Computed values

| formula | symmetry | case | theory | remark | result | measured |
|---|---|---|---|---|---|---|
| cubic Cs₂AgInCl₆ | - | neutral vacancy on the Cl sublattice (VCl), 30-atom simulation cell, with respect to the elemental phases | PET-OMat-S (machine-learned potential) | - | formation energy 2.24 eV | - |
| Ti₂TaNbAl₁₂ | Pmmm | neutral Ta-on-Al antisite (TaAl) (site 1 of 6), calculated in a cell of 32 atoms | r²SCAN | - | density of states within about 0.4 eV of the Fermi level 0.297 states/eV per atom | - |
| CdSnO₃ | R32 | neutral vacancy on the Sn sublattice (VSn), calculated in a cell of 30 atoms | rVV10 | - | computed widest gap near the Fermi level 0.446 eV | undoped CdSnO3 (Pnma): optical gap 3.0 eV (at an unstated temperature) |
| LiBiCl₄ | C2/m | - | PET-OMAD-S+D3(BJ) (machine-learned potential) | - | volume 23.9 Å³ per atom | - |
| GaAl4As5 | Imm2 | neutral As vacancy (next to 4 Al), 30-atom cell, from the pure elements | PBEsol | - | formation energy 3.85 eV | - |
| HfSi | P6₃/mmc | (101̄0)-oriented surface, thickness t = 13.0 Å | PBE | doubtful | density of states within about 0.2 eV of the Fermi level 0.266 states/eV per atom | - |
| cubic GeTe | - | (100)-oriented surface, thickness t = 12.0 Å | rVV10 | doubtful: the cells may differ in a second way, such as a distortion that only some of them made, so their differences needn't come from the stated change | electron affinity 3.83 eV | GeTe (R3m): electron affinity 4.2 eV (2e+20 carriers per cm³, from Al-Al2O3-GeTe junction, tunnelling) |
| SiSn | F4̄3m | neutral vacancy on the Sn sublattice (VSn), tin-rich, 32 atoms/cell | PBE | doubtful: it includes the strain energy of another functional's geometry | formation energy 2.80 eV | - |
| NiCuAl₂ | P4/mmm | - | LDA | - | density of states within about 0.2 eV of the Fermi level 0.225 states/eV per atom; mean Fermi velocity 9.356 10⁵ m/s | - |
| Cu6AlSn | Pmm2 | - | r2SCAN+rVV10 | doubtful: it includes the strain energy of another functional's geometry | energy of mixing from Cu3Sn and Cu3Al in the Pmmn structure 14.03 meV/atom | - |
| Rh₂Ni₃Al₁₀ | P4/mmm | - | PBEsol | - | density of states within about 0.4 eV of the Fermi level 0.429 states/eV per atom | - |
| Li₄Ag₂InBi | R3m | (112̄0)-oriented surface, thickness t = 9.3 Å | PBEsol | - | work function 3.92 eV | - |
| 2H-WSSe | - | nanosheet, 1-layer | rev-vdW-DF2 | doubtful | electron affinity 3.38 eV | - |
| Pt₂Pd₂GeSi₃ | Pm | - | r²SCAN | - | formation energy -0.57 eV per atom | - |
| Al₅Sb₃PAs | P1 | - | r²SCAN | doubtful: it includes the strain energy of another functional's geometry | energy of mixing from Al5P4As and Al5Sb4As in the I-4 structure 20.73 meV/atom | - |
| In₃GaP₄ | Pm | - | SCAN | - | computed band gap 1.00 eV | In0.75Ga0.25P (P63mc): band gap 1.6 eV (nanostructure, 10 K, photoluminescence assigned to band-to-band emission) |
| In₂TeSe | R3m | nanosheet, 2 layers thick | PBE+D3 | doubtful | ionization energy 4.59 eV | - |
| SrAgAs | P6₃/mmc | neutral F interstitial (Fᵢ), 24-atom simulation cell, with respect to the elemental phases | LDA | - | formation energy -3.91 eV | - |
| TaC | - | slab cut parallel to the (110) plane, ~8 Å thick | PBEsol | - | work function 4.19 eV | - |
| CuZnCdScS₄ | I4̄ | - | PBEsol | - | energy of mixing from CuZn2ScS4 and CuCd2ScS4 in the I-42m structure -0.101 meV/atom; highest zone-centre vibration of the computed cell 355.0 cm⁻¹ | - |
| MnPd₂Li | Fm3̄m | neutral Mn-on-Pd antisite (MnPd), 32-atom simulation cell, with respect to the elemental phases | r²SCAN | doubtful: it includes the strain energy of another functional's geometry | formation energy 1.61 eV | - |
| Mg₂Cd₂Se₃Te | P3m1 | (112̄0)-oriented surface, thickness t = 11.0 Å | HSE06@PBE | - | ionization energy 6.28 eV | - |
| zinc-blende MgSe | F-43m | (110) surface, 12.6 Å film | HSE06@PBE | - | ionization energy 6.86 eV | - |
| Bi₆Sb₂SeSTe₁₀ | P1 | - | PBE+D3(BJ) | - | energy of mixing from Bi3SbSeTe5 and Bi3SbSTe5 in the Cm structure 0.065 meV/atom | - |
| MgTaVO₆ | Amm2 | - | PBEsol | - | bulk modulus 63 GPa | - |
| open-framework Si (Si24) | - | neutral native Si interstitial (Siᵢ), 36-atom simulation cell, with respect to the elemental phases | SCAN | doubtful: it includes the strain energy of another functional's geometry | formation energy 2.76 eV | - |
| SiS₂ | P2₁/c | nanosheet, 1-layer | LDA | - | electron effective mass 0.48 electron masses | - |
| Sc3PO7 | R3m | F substituting for O (4-fold site), 14.3% F | r2SCANh | - | computed widest gap near the Fermi level 4.480 eV; computed gap between filled and empty levels 0.997 eV; net spin moment of the cell 1 μB; largest spin moment on one atom 0.240 μB | - |
| Bi₂O₂Te | I4/mmm | (101)-oriented surface, thickness t = 7.6 Å | PBE+D4 | doubtful: it includes the strain energy of another functional's geometry | surface energy 0.72 J/m² | - |
| AuAg₉InSn | Pm | substitutional Mg on the Ag site (MgAg) (next to 8 Ag, 2 Au and 2 Sn), 1 of 18 replaced | LDA | - | density of states within about 0.4 eV of the Fermi level 0.285 states/eV per atom | - |
| NbMoAs₄ | C2/m | (100)-oriented surface, thickness t = 16.8 Å | r2SCAN+rVV10 | doubtful: it includes the strain energy of another functional's geometry | surface energy 0.44 J/m² | - |
| YInScAlN₄ | Cm | (010)-oriented surface, thickness t = 8.8 Å | LDA | doubtful: it includes the strain energy of another functional's geometry | surface energy 1.34 J/m² | - |